DFT results

1. Pb2SnTiO6 (P4mm), -2% biaxial strain in the (001) plane: GGA-PBEsol lattice constant a 5.502 Å, lattice constant c 4.350 Å, density 8.536 g/cm³, mean distance to the nearest neighbour 2.031 Å, shortest distance from Ti to its first shell of neighbours 1.746 Å, longest distance from Ti to its first shell of neighbours 1.943 Å
2. Mg3ZnO4 (Cmmm): HSE (remark: doubtful: it includes the strain energy of another functional's geometry) energy relative to the C2/m order with 42% unlike pairs 0.627 meV/atom
3. Li2TaOsS6 (R3): GGA-PBEsol density 5.584 g/cm³, mean distance to the nearest neighbour 2.356 Å, lattice constant a 6.127 Å, lattice constant c 15.85 Å, mean distance from the S site to its 3 nearest neighbours 2.382 Å
4. InGa2As3 (Imm2, #44): GGA-PBE longest distance from In to its first shell of neighbours 2.673 Å
5. LiGdGeO4 (Pnma, #62): PBE+U energy of formation -2.9 eV/atom
6. rock salt strontium monoselenide (Fm-3m, #225): GW (G0W0 from PBE) theoretical smallest direct gap 4.197 eV; vs measured: smallest direct gap 4.47 eV (NaCl structure, 2 K, at X)
7. KRbAl2Ge2O8 (P3), +3% biaxial strain in the (0001) plane: GGA-PBE energy relative to the unstrained cell 8.768 meV/atom, mean in-plane stress, positive in tension 2.904 GPa
8. Zr2WTiSi4 (Pm, #6), ε = -2.4% along [100], all other strain components zero: SevenNet-l3i5 (machine-learned potential) energy relative to the unstrained cell 8.774 meV/atom, uniaxial stress, positive in tension -7.575 GPa
9. Si3C5, free-standing 2D crystal, biaxial strain ε_∥ = -0.8%: GFN1-xTB (tight binding) energy relative to the unstrained cell 1.583 meV/atom, mean in-plane stress, positive in tension -1.344 N/m
10. KAgGeF6 (F-43m, #216): PBE+D3(BJ) volume 17 Å³/atom
11. antifluorite dimagnesium plumbide: r²SCAN+SOC volume 26 Å³/atom; vs measured: volume 26.38 Å³/atom (293 K, diffraction)
12. In2Al2PAs3 (Pmm2), on the lattice of In2Al2PSb3: GGA-PBEsol bulk modulus 27 GPa